DFT results

crystal; space group; system; measured; functional; remark; result
rhombohedral tellurium(VI) oxide; R-3c, no. 167; -; volume = 11.27 Å³/atom (diffraction); SG4; -; V/N 11.7 A^3/atom
triclinic Zn2In2GaGe; P1, no. 1; +0.8% biaxial strain parallel to (001); -; HISS+SOC; -; mean density of states in a window of roughly ±0.2 eV centred on EF 0.290 states/eV per atom
rhombohedral SnSTe; R-3m, no. 166; -; -; rVV10; -; calculated band gap Eg 0.00 eV
monoclinic PbSnCuSe3; P2_1/m, no. 11; same cell size and shape as BaSnCuSe3; -; GGA-PBEsol; -; mean density of states in a window of roughly ±0.4 eV centred on EF 0.440 states/eV per atom
LaSn2NbO6; R-3; -; -; LAK; -; conduction-band effective mass 0.96 mₑ
Ti2Co4GeAl; P4/mmm; -; -; MACE-MPA-0 (machine-learned potential); without LO-TO splitting; maximum zone-center phonon frequency (no LO-TO splitting) 346 cm-1
tetragonal UCuBi2; P4/nmm, no. 129; -; -; GGA-PBEsol; not the ground state; ΔHf 0.08 eV/atom
monoclinic C6H12; P2_1/c, no. 14; -; volume = 8.02 Å³/atom (110 K, diffraction); HSE06+D3; -; V/N 7.6 A^3/atom